Benchmark for C5H5CuN3O6 (C2/c)

Volume
- calculated, r²SCAN+rVV10: 10.26 Å³/atom
- lab: 10.86 Å³/atom (293 K, diffraction)